Mg5N2S2 in Ima2
functional: DFT-r2SCAN
V/N: 15 Å³/atom

Fe2P-type Pt2Ge
functional: DFT-r2SCAN
V/N: 15 Å³/atom

NaLi2Cu3O6 in C2/m
functional: DFT-r2SCAN
V/N: 10 Å³/atom

CoYB4 in Cmmm, orthorhombic
functional: DFT-r2SCAN
V/N: 9 Å³/atom

zirconium nitride bromide in Pmmn, orthorhombic
functional: DFT-r2SCAN
V/N: 22 Å³/atom
lab value: volume = 21.37 Å³/atom (diffraction)

dibarium ferrite in P2_1, monoclinic
functional: DFT-r2SCAN
V/N: 16 Å³/atom

CdNa2 in Ibam, orthorhombic
functional: r2SCAN+rVV10
V/N: 30 Å³/atom

Cs2LaLuO4 in P-3m1
functional: r2SCAN+rVV10
V/N: 19 Å³/atom